Ti₂Ta₃B₆ [Cmmm] by r2SCAN → net magnetization 0.00 μ_B/atom
Sc₃In₂Se₆ [C2/m] by r²SCAN+rVV10 → net magnetization 0.00 μ_B/atom
NiCr2O4 [I41md] by r2SCAN (remark: the magnetic order is undecided) → net magnetization 0.00 μ_B/atom [experiment: NiCr2O4 (spinel, Fd-3m): saturation moment per atom = 0.0471 μB]
AgHgBr₃ [C2/m] by r²SCAN+D4 → net magnetization 0.00 μ_B/atom
Zr₆CN₂ [P3̄1m] by r2SCAN (remark: the magnetic order is undecided) → net magnetization 0.23 μ_B/atom
Be₂PN₃ [Cmc2₁] by HSE06 → net magnetization 0.00 μ_B/atom
TiVTc₂ [Fm3̄m] by r2SCAN → net magnetization 0.00 μ_B/atom
TbRh2Ge2 [I4/mmm] by r2SCAN (remark: 4f moments left out) → net magnetization 0.00 μ_B/atom [experiment: saturation moment per atom = 1.76 μB (in a saturating field, 1.5 K, extraction magnetometry)]
KNbO₃ [R3̄] by HSE06 → net magnetization 0.00 μ_B/atom
D024 HfPd₃ [P6₃/mmc] by r²SCAN+rVV10 → net magnetization 0.00 μ_B/atom
Pt31RhS32 [Immm] by r2SCAN → net magnetization 0.00 μ_B/atom
Sn₂OF₅ [C2/m] by HSE06 → net magnetization 0.00 μ_B/atom
Ta₁₁In₄ [P2/m] by r2SCAN → net magnetization 0.00 μ_B/atom
CuGaGeTe4 [I-4] by r²SCAN+rVV10 → net magnetization 0.00 μ_B/atom
BaCu₂Al₃ [P6/mmm] by r²SCAN+rVV10 → net magnetization 0.00 μ_B/atom
NdZrSb [I4/mmm] by r2SCAN (remark: 4f moments left out; the magnetic order is undecided) → net magnetization 0.14 μ_B/atom